First-principles data

Measurements on unstrained ZnMoO4 (P2/c) find a band gap of 3.17 eV (powder, diffuse reflectance).
Q: What does DFT-PBEsol give for ZnMoO4 (space group P2/c) (-4.5% biaxial strain in the (100) plane)?
A: The theoretical smallest valence-to-conduction band gap at the same k-point is 2.287 eV.

Q: What does DFT-PBEsol give for SrCdO₂ (space group Pnma, No. 62)?
A: The theoretical smallest valence-to-conduction band gap at the same k-point is 0.817 eV.

Q: What does MS1 give for Mg₂CdZn₃O₆ (space group P3m1, No. 156)?
A: The theoretical smallest valence-to-conduction band gap at the same k-point is 1.667 eV.

Task: estimate the evGW0@r2SCAN result for Mg₃VO₄ (space group P2/c, No. 13) (-1.2% biaxial strain in the (100) plane).
Answer: theoretical smallest valence-to-conduction band gap at the same k-point 3.524 eV

Task: estimate the DFT-HSE06 result for AgScSe₂ (space group R-3m, No. 166).
Answer: theoretical smallest valence-to-conduction band gap at the same k-point 2.579 eV

Task: estimate the DFT-HSE06 result for LuOBr (space group P4/nmm, No. 129) (on the lattice of LaOBr).
Answer: theoretical smallest valence-to-conduction band gap at the same k-point 4.432 eV

Task: estimate the sX-LDA result for Mg₂CdZnO₄ (space group R3m, No. 160).
Answer: theoretical smallest valence-to-conduction band gap at the same k-point 3.108 eV

In experiments on SiO2 (P42/mnm), the optical gap is 8.75 eV (single crystal, 290 K, optical absorption threshold).
Q: What does TASK give for SiO₂ (space group C222₁, No. 20)?
A: The theoretical smallest valence-to-conduction band gap at the same k-point is 8.758 eV.